Ga4Pb (P4/nbm, tetragonal) by DFT (PBEsol) → atomic volume 21.4 Å³/atom
Be2RbBO3F2 (R32, rhombohedral), -1.2% biaxial strain in the (0001) plane by PET-OMat-S+D3(BJ) (machine-learned potential) → atomic volume 12.5 Å³/atom [experiment: unstrained Be2RbBO3F2 (R32): volume = 12.53 Å³/atom (293 K, diffraction)]
Sn5S2SeTe2 (I4mm, tetragonal) by DFT (PBE) → atomic volume 29.7 Å³/atom
GaBP2 (R3m, rhombohedral), -1% uniaxial strain along [0001] by MACE-MPA-0 (machine-learned potential) → atomic volume 15.8 Å³/atom